formula & space group & system & method & remark & theoretical band gap [eV] & experimental value \\
\hline
Mg2Cd5Se7 & R3m, rhombohedral & - & HSE06 & - & 1.88 & - \\
AlGa & Cmcm, orthorhombic & at the lattice parameters of AlSb & WC & - & 0.00 & - \\
GaIn5As3Sb3 & Pmm2, orthorhombic & at the lattice parameters of GaIn5P3Sb3 & TASK & - & 0.50 & - \\
Sn2As2Se5 & P-3m1 & - & HSE06+D3 & - & 0.32 & - \\
TaFeCo4 & F-43m & - & LDA & - & 0.00 & - \\
MgCu2SiS2TeSe & Cc & - & HSE06 & - & 0.00 & - \\
V4ZnAlC2 & P-6m2, hexagonal & uniaxial [1-100] strain of +1% & r2SCAN+D3(BJ) & - & 0.00 & - \\
C3H3N7O3 & P-1 & -1.6% biaxial strain in the (100) plane & rVV10 & - & 2.75 & - \\
ZrNiSi3 & Cmmm, orthorhombic & - & TASK & - & 0.00 & - \\
Al2Ti2O7 & C2/c & +2.25% uniaxial strain along [001] & HSE06 & - & 5.52 & - \\
HfTiFe3P2 & R3m & - & HSE06 & - & 1.68 & - \\
MnRh2WO8 & Cmmm, orthorhombic & -1.2% equibiaxial strain in (100) & HSE06 & - & 0.00 & - \\
CoPd3 & I4/mmm, tetragonal & - & PBEsol & - & 0.00 & - \\
Ca2USb2O10 & C2/m, monoclinic & - & HSE06 & - & 4.24 & - \\
In2BiS4 & Imma, orthorhombic & uniaxial [010] strain of +3% & r2SCAN & - & 0.00 & - \\
InAl3As2Sb2 & P3m1, trigonal & - & HSE06 & - & 0.39 & - \\
SbBSe & R-3m, rhombohedral & +1.5% equibiaxial strain in (0001) & HSE06 & - & 0.00 & - \\
Sb2Se2Te & R3m, rhombohedral & - & Hartree-Fock & - & 4.62 & - \\
Li2SnO3 & Cmc21 & - & PBEsol & - & 2.08 & - \\
MgPd3 & P6_3/mmc, hexagonal & - & TASK & - & 0.00 & - \\
Ti5WCo4 & P4/mmm, tetragonal & - & r2SCAN & - & 0.00 & - \\
C6H12N3OP & R3m, rhombohedral & - & HISS+SOC & - & 6.18 & - \\
Bi2OS2 & P4/nmm, tetragonal & - & r2SCAN & - & 1.10 & band gap = 0.99 eV (tetragonal layered, CeOBiS2 type, powder, diffuse reflectance) \\
Sn2TiO4 & P4_2/mbc, tetragonal & - & r2SCAN & - & 1.24 & optical gap = 1.5 eV (roughly, the onset of the photovoltage, at an unstated temperature, by surface photovoltage spectroscopy, on a powder) \\
ScZr2NbC4 & Imma, orthorhombic & - & HSE06 & - & 0.00 & - \\
Zr2Ni3Si4 & P-3m1, trigonal & - & OFR2 & - & 0.00 & - \\
CaCuAuGeS4 & C2 & - & r2SCAN & doubtful: it relaxed to a cell whose proportions differ from the given one's by over 8% & 0.92 & - \\
Sn2BiNbO6 & R3, rhombohedral & ε = +4.5% along [11-20], all other strain components zero & HSE06 & - & 2.78 & - \\
FeIr4Ni4 & I4/mmm, tetragonal & - & PBEsol & - & 0.00 & - \\
Hf3NbRh12 & Im-3m, cubic & at p = 8 GPa & PBEsol+DMFT & - & 0.00 & - \\
Be4ZnSe5 & I-4m2, tetragonal & - & SCAN0 & - & 4.40 & - \\
Sr2HFBr2 & P-4m2, tetragonal & - & r2SCANh & - & 5.34 & - \\